## triclinic zinc titanium oxide (Zn13TiO14) (space group P1)
DFT (r2SCAN) results
remark: the magnetic order is undecided
total magnetic moment per atom: 0.04 Bohr magnetons per atom

## tetragonal lithium bismuth sulfide (LiBiS2) (space group I4_1/amd)
r²SCAN+rVV10 results
calculated E_g (direct): 1.01 eV

## rhombohedral Mo8Nb12Sc2Pd7Se8S32 (space group R3m)
DFT (r2SCAN) results
volume per atom: 18.7 Å³/atom

## monoclinic lithium iron oxide (Li2FeO2) (space group C2/m)
r²SCAN+U results
K_0: 107 GPa

## Ba2CaOsO6 (space group Fm-3m)
DFT (PBEsol) results
shear modulus of elasticity: 61 GPa
Young modulus: 157 GPa

## monoclinic WCuRbCs2SeS4 (space group P2_1/m)
r²SCAN+rVV10 results
volume per atom: 33.2 Å³/atom

## beta-ZnB4O7
DFT (r2SCAN) results
heat of formation: -2.42 eV per atom

## monoclinic cobalt rhenium oxide (CoReO4) (space group C2/m)
hybrid DFT (HSE06) results
volume per atom: 10.6 Å³/atom

## monoclinic Sn3In8Zn4MoP15O (space group Pm)
DFT (r2SCAN) results
calculated density: 4.64 g/cm^3
energy relative to competing phases: 128 meV per atom
cohesive energy: 3.25 eV per atom

## trigonal sodium molybdenum nitride (NaMo3N4) (space group P-3m1), (0001)-oriented surface
DFT (r2SCAN) results
workfunction: 2.40 eV

## tetragonal ordered Mg0.8Cd0.2Te (space group I-4)
DFT (r2SCAN) results
total magnetic moment per atom: 0.00 Bohr magnetons per atom

## hexagonal lanthanum gold antimonide (LaAuSb) (space group P6_3/mmc)
DFT (r2SCAN) results
heat of formation: -1.12 eV per atom

## tetragonal lead tin oxide (PbSn2O6) (space group P4_2/mnm)
DD-r²SCANH with spin-orbit coupling results
E_g^dir − E_g (DD-r2SCANH): 0.00 eV

## monoclinic scandium telluride (Sc2Te3) (space group P2_1/m)
r²SCAN+rVV10 results
volume per atom: 30.0 Å³/atom
experiment: Sc2Te3 (Fddd): volume 29.41 Å³/atom (298 K, diffraction)

## monoclinic InHgCs3TeS3 (space group P2_1/c)
hybrid DFT (HSE06) results
calculated band gap E_g: 2.45 eV

## trigonal cesium scandium sulfide (CsSc2S3) (space group P-3m1), (01-12)-oriented surface
r²SCAN+rVV10 results
workfunction: 2.36 eV

## rhombohedral copper magnesium tungsten oxide (Cu4Mg3WO8) (space group R-3m)
the study of doping limits (r²SCAN, against HSE06's band edges) results
p-type doping limit above the VBM: -0.53 eV
n-type doping limit below the conduction band minimum: 0.65 eV

## tetragonal Y3SiN4F (space group I4/mcm)
hybrid DFT (HSE06) results
calculated E_g (direct): 3.09 eV
calculated fundamental gap including spin–orbit effects: 3.02 eV

## orthorhombic Cu4Ag12SbBr15 (space group Fmm2), (111)-oriented surface
DFT (r2SCAN) results
surface energy: 0.03 J m⁻²

## monoclinic Sc4Se3SCl4 (space group P2_1/m)
r²SCAN+D4 results
total magnetic moment per atom: 0.00 Bohr magnetons per atom

## cubic NbPtAl intermetallic (space group F-43m), temperature: 300, bands: hse06, doping: 20
Boltzmann transport at a constant relaxation time (r²SCAN's bands fitted to HSE06's, with spin-orbit coupling) results
CRTA Seebeck coefficient α at a p-type carrier density of 10²⁰ cm⁻³ and 300 K: 95 μV/K
transport effective mass of holes for p = 10²⁰ cm⁻³ at room temperature: 0.31 mₑ
p-type Fermi surface complexity factor N_v*K* at 10²⁰ cm⁻³ and 300 K: 3.6
p-type PF_max (300 K, τ = 10 fs): 7.0 μW/(cm K²)
p-type PF_max (best axis, 300 K, τ = 10 fs): 7.0 μW/(cm K²)
p-type power factor anisotropy at room temperature (best-axis peak over worst-axis value at the same doping): 1.0

## hexagonal beryllium tungsten nitride (Be3WN4) (space group P6_3mc)
DFT (r2SCAN) results
shear modulus of elasticity: 117 GPa
Young modulus: 293 GPa

## hexagonal yttrium hafnium nitride (Y2HfN3) (space group P6_3/mmc)
DFT (r2SCAN) results
shear modulus of elasticity: 131 GPa
Young modulus: 323 GPa

## CsSbSe2 (space group P-3m1)
hybrid DFT (HSE06) results
calculated E_g (direct): 2.76 eV
calculated fundamental gap including spin–orbit effects: 2.73 eV

## Th2S3-type Ti2O3 (space group Pnma)
r²SCAN+U results
largest atom-resolved magnetic moment: 0.52 μ_B
J_s: 0.00 T

## cubic bismuth copper oxide (BiCu6O8) (space group Fm-3m)
DFT (r2SCAN) results
total magnetic moment per atom: 0.00 Bohr magnetons per atom

## orthorhombic Sc2TeS2 (space group Immm)
HSEsol results
calculated band gap E_g: 1.48 eV

## hexagonal tantalum indium nitride (Ta9In3N4) (space group P6_3/mcm)
DFT (r2SCAN) results
heat of formation: -0.74 eV per atom

## trigonal ZrRh3Au2 intermetallic (space group P-3m1)
DFT (r2SCAN) results
shear modulus of elasticity: 45 GPa
Young modulus: 125 GPa

## orthorhombic yttrium ruthenium oxide (YRu3O9) (space group Cmc2_1)
r²SCAN+rVV10 results
heat of formation: -1.60 eV per atom

## orthorhombic SnCdCu2Te2S2 (space group Fmm2)
r²SCAN+rVV10 results
calculated band gap E_g: 0.00 eV

## Ta3Au4 (space group I4/mmm)
DFT (PBEsol) results
calculated density: 18.36 g/cm^3
energy relative to competing phases: 20 meV per atom
density of states at the Fermi level: 0.45 per eV per atom